First-principles data

compound  space group  case  functional  volume per atom [Å^3/atom]  expt.
AlCW2  R-3m, No. 166  -  DFT (PBEsol)  13.1  -
GeIn2S2Te2  I-4m2, No. 119  -  DFT (PBEsol)  24.7  -
Au2InSnSb2  R3m  -0.75% uniaxial strain along [0001]  DFT (PBE)  26.3  -
AlInO3  Pm-3m, No. 221  -  AM05  10.0  -
Al3As2In3PSb3  Cm, No. 8  at 2 gigapascals  DFT (PBEsol)  26.9  -
wurtzite cadmium selenide  P63mc, No. 186  -1.6% equibiaxial strain in (0001)  bond-order (force field)  27.1  unstrained CdSe (P63mc): volume = 28.05 Å³/atom (diffraction)
Al2Ga3N6Sc  P3m1, No. 156  -  PET-MAD-S 1.6 (machine-learned potential)  11.5  -
silver cobalt oxide  R-3m, No. 166  uniaxial strain ε = -0.75% along [0001]  r2SCAN meta-GGA  10.8  -